Calculated properties

TiBiO3 (Pm-3m) by r²SCAN => net magnetization 0.1 μB per atom
LaFe5 (P6/mmm) by r²SCAN => net magnetization 2.0 μB per atom
VW3S4Se4 (P3m1), on the lattice of TaW3S4Se4 by PBE+D3(BJ) => net magnetization 0.1 μB per atom
FeGa2Te4 (P-42m), +3% biaxial strain in the (001) plane by GGA-PBEsol (remark: not the ground state) => net magnetization 0.6 μB per atom
Mn4Ni3Pd (Im-3m), at 12 GPa by GGA-PBEsol => net magnetization 0.0 μB per atom
LiLa3MnO7 (P2_1/m) by r²SCAN => net magnetization 0.0 μB per atom
FeCoPdNi (Pmmm) by WC => net magnetization 1.4 μB per atom [expt.: Fe0.25Co0.25Ni0.25Pd0.25 (alloy, Fm-3m): saturation moment per atom 1.458 μB (50 K, isothermal magnetization curve)]
CoCdO2 (R-3m), on the lattice of CoNiO2 by GGA-PBE => net magnetization 0.7 μB per atom
KCuCrN2 (P-4m2), on the lattice of KCuWN2 by optB88-vdW => net magnetization 0.4 μB per atom
VSnSe4 (P-3m1), spins ferromagnetic by LDA => net magnetization 0.2 μB per atom
Fe2CoNi (P4/mmm), -0.5% biaxial strain in the (001) plane by r²SCAN => net magnetization 2.2 μB per atom
Ba3RuTi2O9 (P4/mmm) by LAK (remark: doubtful) => net magnetization 0.1 μB per atom
CCoTS (Fmm2), +3% uniaxial strain along [001] by PBE+U => net magnetization 0.0 μB per atom
EuAgBi (P63/mmc), +1% biaxial strain in the (0001) plane by GGA-PBEsol => net magnetization 2.3 μB per atom
CuFeCl4 (Cmmm) by GGA-PBE => net magnetization 0.7 μB per atom
alpha-Sr2VO4 (I4/mmm) by SCAN => net magnetization 0.1 μB per atom
Ru2CoNi (Pmmm) by GGA-PBE => net magnetization 0.4 μB per atom
monocalcium ferrite (I4_1/amd) by GGA-PBEsol => net magnetization 0.0 μB per atom
FePbGeTaO6 (F-43m) by GGA-PBE => net magnetization 0.5 μB per atom
Cr2HfZrN4 (Cmmm) by WC => net magnetization 0.7 μB per atom
TiHf2NbO8 (Cmm2) by LDA => net magnetization 0.1 μB per atom
Fe3NiB4 (Pmn21), +2.25% biaxial strain in the (100) plane by SCAN => net magnetization 0.7 μB per atom
ScFeGe (P-62m) by GGA-PBE => net magnetization 0.6 μB per atom
Fe2As3O10 (P21/m) by PBE+U => net magnetization 0.0 μB per atom